| Crystal | Space group | Case | Theory | Remark | Result | measured |
|---|---|---|---|---|---|---|
| Li2B4O7 | I41cd | - | r2SCANh | - | calculated band gap 7.51 eV | optical gap 7.3 eV (absorption edge) |
| monoclinic LiN₃ (lithium nitride) | C2/m | - | r2SCAN, at 300 K with vibrations | - | volume 11.3 Å³ per atom | - |
| diaspore (AlO₂H) | - | - | BEEF-vdW | - | isotropic shear modulus 104 GPa; isotropic Young's modulus 248 GPa; isotropic Poisson's ratio 0.188; elastic constant C11 280 GPa; elastic constant C12 90.3 GPa; elastic constant C13 55.7 GPa | shear modulus 117.2 GPa (by Brillouin spectroscopy, on a single crystal) |
| SrBi2O6 | P-31m | - | vdW-DF-cx | - | formation energy -1.45 eV per atom | - |
| monoclinic AlCaSiN₃ | Cc | - | revPBE+D3 | - | lattice constant a 9.823 Å; lattice constant b 5.639 Å; lattice constant c 5.022 Å; cell angle β 90.18 degrees | - |
| cubic TiSrO₃ | - | - | PBE0 | the highest of several | LO phonon at Γ 786 cm⁻¹ | - |
| zinc-blende ZnTe | - | - | vdW-DF2 | - | longitudinal speed of sound 3.47 km/s; transverse speed of sound 1.94 km/s; Debye temperature 201 K | longitudinal speed of sound 3.8 km/s (298 K), Debye temperature 225 K (from low-temperature elastic constants, on a single crystal) |
| omeiite (OsAs2) | Pnnm | on the r2SCAN structure | QSGW with the vertex | - | calculated least direct gap 1.31 eV | - |
| Bi2CdS4 | C2/m | - | r²SCAN | - | volume 25.1 Å³ per atom | - |
| orthorhombic Cs₂HgSn₃Se₈ (cesium mercury tin selenide) | P2₁2₁2₁ | - | revPBE+D3 | - | formation energy -0.56 eV per atom | - |
| cubic Laves phase LaAl2 | Fd-3m | - | r²SCAN | - | elastic constant C33 149 GPa; elastic constant C44 43.4 GPa; elastic constant C66 43.4 GPa | - |
| hausmannite (Mn₃O₄) | - | - | MS2 | - | isotropic shear modulus 45.0 GPa; isotropic Young's modulus 122 GPa; isotropic Poisson's ratio 0.355; elastic constant C11 263 GPa; elastic constant C12 90.3 GPa; elastic constant C13 106 GPa | - |
| tetragonal intermetallic PdSn₂ | I4₁/acd | - | r²SCAN | - | volume 21.8 Å³ per atom | volume 21.37 Å³/atom (diffraction) |
| YGG (Ga₅Y₃O₁₂) | - | - | HSE06 | - | Debye temperature 580 K | Debye temperature 584.5 K (garnet) |
| EuGe2-type SrGe₂ | - | - | PBE | - | volume 26.0 Å³ per atom | volume 25.11 Å³/atom (diffraction) |
| hexagonal Ti₃AlC₂ (titanium aluminum carbide) | P6₃/mmc | - | revTPSS | - | formation energy -0.86 eV per atom | - |